* Cs3NdSb2O6 (P-3m1): DFT-r2SCAN electron density of states mass 5.0 m_e, effective density of conduction states at 300 K 2.8e+20 per cm³, distance to the next conduction band 0.00 eV, hole mass 1.3 m_e, hole density of states mass 1.3 m_e, effective density of valence states at 300 K 3.6e+19 per cm³
* C12H10N4O3 (P-1): r2SCAN+rVV10 electron effective mass 4.10 m_e
* C12H20N6O8S2Zn (C2/m): r2SCAN+rVV10 hole mass (along b) 1.6 m_e, hole mass (at 9° from the normal to the bc plane) 11 m_e
* ordered Au2In0.5Ga0.5Bi (P2/m): DFT-r2SCAN reflectance (450 nm) 73 %, reflectance (550 nm) 73 %, reflectance (633 nm) 80 %, reflectance (650 nm) 81 %
* Lu2NiMnO6 (P2_1/c): r2SCAN+U magnetic moment 0.50 μB/atom [experiment: saturation moment per atom = 0.52 μB (2.5 K, magnetometry)]
* Ni3Pt4Sb (I4/mmm): DFT-r2SCAN states at Fermi level with spin-orbit coupling 0.84 per eV per atom
* YAu6Si2 (P4/mmm): DFT-r2SCAN plasma frequency 5.18 eV, rms Fermi velocity 7.72 ×10⁵ m/s, resistivity times mean free path 14.7 ×10⁻¹⁶ Ω m², lowest plasma frequency 5.00 eV, highest plasma frequency 5.27 eV, resistivity times mean free path along best axis 14.5 ×10⁻¹⁶ Ω m²
* V3Cr2B6 (Cmmm): DFT-r2SCAN plasma frequency 4.15 eV, rms Fermi velocity 3.32 ×10⁵ m/s, resistivity times mean free path 10.5 ×10⁻¹⁶ Ω m², lowest plasma frequency 3.50 eV, highest plasma frequency 4.50 eV, resistivity times mean free path along best axis 9.01 ×10⁻¹⁶ Ω m²
* Mg6Ga5Al (Immm): DFT-r2SCAN shear modulus 29.9 GPa, Young's modulus 76.2 GPa, Poisson ratio 0.27, density 3.91 g/cm³, hydrostatic bulk modulus 55.6 GPa, universal anisotropy index 0.10
* Sc2MnGa3 (Fmmm): DFT-r2SCAN log moment slope with log volume 0.59, hydrostatic bulk modulus 85.5 GPa
* MnFeTe4 (C2/m): r2SCAN+rVV10 states at the Fermi level 0.47 per eV per atom
* Sb2(SO4)3 (P21/c): DFT-r2SCAN mean Bader basin volume (Sb) 17.9 Å³, mean Bader basin volume (S) 3.5 Å³, mean Bader basin volume (O) 16.0 Å³
* Sr2MnRh4Ge3 (P-4m2): DFT-r2SCAN mean Bader charge (Sr) 1.39 e, mean Bader charge (Mn) 0.67 e, mean Bader charge (Rh) -0.85 e, mean Bader charge (Ge) -0.02 e
* Y2Ni4AgGe3 (P-4m2): DFT-r2SCAN colour CIELAB (L*) 78, colour CIELAB (a*) 1, colour CIELAB (b*) 12, colour CIELAB (C*) 12
* GdZnTl (P63/mmc): DFT-r2SCAN unscreened plasma energy of free electrons 4.04 eV, least unscreened plasma energy over polarisations 3.47 eV, lowest plasmon 11.88 eV, sunlight absorbed by an opaque piece 45 %, daylight through a 10 nm film 23 %, width of hyperbolic range 0.00 eV
* Na5PoO6 (C2/m): DFT-r2SCAN magnetic moment 0.08 μB/atom
* Pd7AuP2 (I4/mmm): DFT-r2SCAN states at the Fermi level per eV per atom of its element (Pd 4d) 0.39, states at the Fermi level per eV per atom of its element (Au 5d) 0.24, states at the Fermi level per eV per atom of its element (P 3p) 0.60
* Ca3Ni4In2 (C2/m): DFT-r2SCAN interband ε2 (0.5 eV) 67, interband ε2 (0.75 eV) 28, interband ε2 (1 eV) 16, interband ε2 (1.25 eV) 15, interband ε2 (1.5 eV) 15, interband ε2 (2 eV) 13
* Na3CuAs3 (C2/m): DFT-r2SCAN interband ε2 (3 eV) 9.3, interband ε2 (5 eV) 8.8
* Li4Mn3V(PO4)4 (Pm): r2SCAN+U elastic constant (C46) -2.5 GPa
* LaAuOSe (Cmme): r2SCAN shifted to the HSE06 gap refractive index at long wavelengths 2.78, electronic permittivity 7.74, refractive index at 589 nm 3.10, birefringence at long wavelengths 0.165, birefringence at 589 nm 0.350, onset of direct absorption at 1 per μm 1.91 eV
* BaYbPBr (R3m): r2SCAN+rVV10 calculated band gap with spin-orbit coupling 0.00 eV
* C14H10ClN3O4 (P-1): r2SCAN+rVV10 hole mass (along b) 2.2 m_e
* Ba2AgIn2 (C2/m): DFT-r2SCAN mean Bader charge (Ba) 1.15 e, mean Bader charge (Ag) -0.74 e, mean Bader charge (In) -0.78 e